Computed values

[HSE06+BSE] cubic AgBC4N4 (P-43m), +1.6% [001] uniaxial strain, lateral dimensions fixed: binding energy of the lowest direct exciton = 1.960 eV, energy of the lowest bright exciton = 4.337 eV, refractive index at 589 nm with excitons = 1.697
[PET-OMat-S (machine-learned potential)] tetragonal Ni5GeAs (P4/mmm): elastic constant C44 = 98.36 GPa, Poisson's ratio (Hill average) = 0.327, longitudinal speed of sound in a polycrystal = 5.560 km/s, transverse speed of sound in a polycrystal = 2.817 km/s, elastic Debye temperature = 407.9 K
[HSE] PdNiInBi (P4mm): density of states within about 0.2 eV of the Fermi level = 0.331 states/eV per atom, mean Fermi velocity = 7.383 10⁵ m/s
[HSE06+D3] orthorhombic CClN (Imm2): volume = 23.0 Å³ per atom [experiment: CClN (Pmmn): volume 21.63 Å³/atom (diffraction)]
[LDA] rhombohedral CdHfO3 (R-3): formation energy = -2.92 eV per atom
[MACE-MPA-0 (machine-learned potential)] AgCu2Al3 (P-3m1) (remark: without LO-TO splitting): highest zone-center phonon frequency = 267 cm⁻¹
[SevenNet-0 (machine-learned potential)] trigonal Pt2Cu4Al9 (P-3m1) (remark: without LO-TO splitting): highest zone-center phonon frequency = 321 cm⁻¹
[SevenNet-0 (machine-learned potential)] tetragonal NbRu2Ni (P4/mmm), biaxially strained by -1.2% in the (100) plane: energy relative to the unstrained cell = 2.184 meV/atom, mean in-plane stress, positive in tension = -2.094 GPa
[SevenNet-0 (machine-learned potential)] trigonal RuCoPt2Al6 (P3m1): volume = 15.5 Å³ per atom
[HSE] trigonal CdMg5Te6 (P3m1): bulk modulus = 38 GPa
[LDA] rhombohedral RuPd2Si4 (R-3m), in the RuNi2Si4 lattice: density of states within about 0.2 eV of the Fermi level = 0.329 states/eV per atom
[rev-vdW-DF2] alpha-SnSe (Pnma), +1.2% shear strain between [100] and [010]: hole mass (harmonic mean over directions) = 0.265 m_e, median energy of the optical transitions = 2.417 eV, energy relative to the unstrained cell = 0.136 meV/atom, shear stress = 0.135 GPa [experiment: unstrained SnSe (orthorhombic, Pnma): hole mass 0.15 m_e (density-of-states)]
[HSE] monoclinic ordered KGeAs0.5Sb0.25P0.25 (Cm): calculated band gap = 0.85 eV
[GGA-PBEsol] cubic MnCo (Pm-3m), +3% axial strain in the [001] direction: net magnetic moment = 2.00 μB per atom
[r²SCAN] Mn3Pt7 (C2/m), -1% uniaxial strain along [010]: lattice constant a = 14.27 Å, lattice constant b = 3.889 Å, lattice constant c = 5.529 Å, density = 16.95 g/cm³, mean distance to the nearest neighbour = 2.723 Å, shortest distance from Pt to its first shell of neighbours = 2.708 Å
[rVV10] triclinic Na2H16SO12 (P-1), biaxially strained by +1.5% in the (001) plane: energy relative to the unstrained cell = 0.597 meV/atom, mean in-plane stress, positive in tension = 0.712 GPa